Computed values

Co2GeSi (space group P21), (100) in-plane biaxial strain of -2.4%
functional: PBE
atomic volume: 11.4 Å3/atom

Ag2PdO2 (space group Immm), at 4 GPa
functional: WC
atomic volume: 12.9 Å3/atom
expt.: Ag2PdO2 (Immm) at ambient pressure: volume = 13.56 Å³/atom (diffraction)

MgZnO2 (space group P4/mmm), uniaxially strained by -0.8% along [110]
functional: PBEsol
atomic volume: 9.5 Å3/atom

ZrSiC2 (space group P3m1)
functional: PBEsol
atomic volume: 13.1 Å3/atom

GeGa2Te4 (space group R-3m), (0001) in-plane biaxial strain of +0.8%
functional: rev-vdW-DF2
atomic volume: 27.4 Å3/atom

B3AlP2As2 (space group R3m)
functional: GFN1-xTB (tight binding)
atomic volume: 14.5 Å3/atom

NaMoSe3 (space group Pm-3m)
functional: LDA
atomic volume: 23.7 Å3/atom

Na2GeO2 (space group P212121)
functional: PBEsol
atomic volume: 14.8 Å3/atom

HgCd7S6Se2 (space group Cm)
functional: LDA
atomic volume: 25.2 Å3/atom

BaMgHfZrO6 (space group Pmmm)
functional: SevenNet-l3i5 (machine-learned potential)
atomic volume: 14.5 Å3/atom

fluorite-type CoSi2, uniaxially strained by +0.5% along [111]
functional: PBE
atomic volume: 12.9 Å3/atom
expt.: unstrained CoSi2 (Fm-3m): volume = 12.87 Å³/atom (diffraction)

W2B (space group Pbcn)
functional: PET-OMat-S (machine-learned potential)
atomic volume: 13.2 Å3/atom
expt.: W2B (I4/mcm): volume = 12.26 Å³/atom (diffraction)

Sc2InGa3N6 (space group Pm), (010) in-plane biaxial strain of -0.75%
functional: PBEsol
atomic volume: 10.5 Å3/atom

PbCdSeTe (space group R3m)
functional: PET-OMat-S (machine-learned potential)
atomic volume: 29.3 Å3/atom

Ba2NbSnO6 (space group P4/mmm), (001) in-plane biaxial strain of -1.5%
functional: MACE-MPA-0 (machine-learned potential)
atomic volume: 14.4 Å3/atom

IrCu2Al3 (space group Cmmm), (001) in-plane biaxial strain of +2.4%
functional: PET-OMAD-S (machine-learned potential)
atomic volume: 13.3 Å3/atom